{"compound": "InNb7Zr8C16", "space_group": "P-1, triclinic", "method": "DFT (r2SCAN)", "shear modulus [GPa]": 186, "Young's modulus [GPa]": 451}
{"compound": "CrB", "space_group": "Cmcm, orthorhombic", "method": "DFT (r2SCAN)", "shear modulus [GPa]": 239, "Young's modulus [GPa]": 560}
{"compound": "YGG (Ga5Y3O12)", "method": "DFT (PBEsol)", "shear modulus [GPa]": 84, "Young's modulus [GPa]": 217, "experiment": "shear modulus 92 GPa (garnet, single crystal, average from measured elastic constants, Brillouin scattering), Young's modulus 235 GPa (garnet, single crystal, average from measured elastic constants, Brillouin scattering)"}
{"compound": "Ta4CN", "space_group": "C2/m, monoclinic", "method": "DFT (PBEsol)", "shear modulus [GPa]": 144, "Young's modulus [GPa]": 368}
{"compound": "SnTa8", "space_group": "R-3, rhombohedral", "method": "DFT (r2SCAN)", "shear modulus [GPa]": 57, "Young's modulus [GPa]": 157}
{"compound": "Y15VO16(O2)8", "space_group": "Cm", "method": "DFT (r2SCAN)", "shear modulus [GPa]": 52, "Young's modulus [GPa]": 141}
{"compound": "Ir3Fe", "space_group": "I4/mmm, tetragonal", "method": "DFT (r2SCAN)", "shear modulus [GPa]": 168, "Young's modulus [GPa]": 426}
{"compound": "NiGa2Te4", "space_group": "P-3m1", "method": "r2SCAN+rVV10", "shear modulus [GPa]": 20, "Young's modulus [GPa]": 50}
{"compound": "GaPr3O6", "space_group": "Cmc21, orthorhombic", "method": "r2SCAN+rVV10", "shear modulus [GPa]": 54, "Young's modulus [GPa]": 143}
{"compound": "Mn3BaO6", "space_group": "C2/m, monoclinic", "method": "r2SCAN+U", "shear modulus [GPa]": 69, "Young's modulus [GPa]": 176}
{"compound": "Ca24Hf3RuO32", "space_group": "Pm-3m", "method": "DFT (r2SCAN)", "shear modulus [GPa]": 73, "Young's modulus [GPa]": 179}
{"compound": "Sn6Mn6Mg", "space_group": "P6/mmm, hexagonal", "method": "DFT (r2SCAN)", "shear modulus [GPa]": 43, "Young's modulus [GPa]": 105}
{"compound": "TaCu16Bi7O32", "space_group": "C2, monoclinic", "method": "r2SCAN+U", "shear modulus [GPa]": 53, "Young's modulus [GPa]": 142}
{"compound": "Zn5Fe2", "space_group": "P3m1, trigonal", "method": "DFT (r2SCAN)", "shear modulus [GPa]": 54, "Young's modulus [GPa]": 138}
{"compound": "Au2Pd5Ta", "space_group": "I4/mmm, tetragonal", "method": "DFT (r2SCAN)", "shear modulus [GPa]": 57, "Young's modulus [GPa]": 155}
{"compound": "SnRh2La", "space_group": "P63/mmc, hexagonal", "method": "DFT (r2SCAN)", "shear modulus [GPa]": 33, "Young's modulus [GPa]": 87}
{"compound": "Mo12VSi23", "space_group": "P1, triclinic", "method": "DFT (r2SCAN)", "shear modulus [GPa]": 150, "Young's modulus [GPa]": 367}
{"compound": "FeLiSi3O8", "space_group": "P-1, triclinic", "method": "r2SCAN+U", "shear modulus [GPa]": 33, "Young's modulus [GPa]": 84}
{"compound": "PbNi2Lu4Ge4", "space_group": "C2/m, monoclinic", "method": "DFT (r2SCAN)", "shear modulus [GPa]": 50, "Young's modulus [GPa]": 129}
{"compound": "AlZn3AsS3", "space_group": "R3m, rhombohedral", "method": "DFT (r2SCAN)", "shear modulus [GPa]": 38, "Young's modulus [GPa]": 97}
{"compound": "cubic SrVO3", "space_group": "Pm-3m", "method": "DFT (r2SCAN)", "shear modulus [GPa]": 114, "Young's modulus [GPa]": 287, "experiment": "shear modulus 90 GPa, Young's modulus 224 GPa"}
{"compound": "Ba6Ni5O15", "space_group": "R32", "method": "DFT (r2SCAN)", "shear modulus [GPa]": 51, "Young's modulus [GPa]": 132}
{"compound": "MgTl2F8", "space_group": "C2/m, monoclinic", "method": "r2SCAN+rVV10", "shear modulus [GPa]": 33, "Young's modulus [GPa]": 86}
{"compound": "α-TiY2O5", "method": "r2SCAN+rVV10", "shear modulus [GPa]": 72, "Young's modulus [GPa]": 187}